DFT results

Compound; Space group; System; Theory; LDA equilibrium volume [Å^3/atom]; LDA formation energy [eV/atom]; expt.
SbTeSe4; P2/m; compare: mixture; LDA; 25.20; -0.079; -
Ta4BTe8; Pbam; compare: elements; LDA; 24.82; -0.425; volume = 25.30 Å³/atom (diffraction)
Th5OsPt4; I4/m; compare: mixture; LDA; 24.37; -0.978; -
Mg8Sc15AlO32; R-3m; compare: mixture; LDA; 11.34; -3.599; -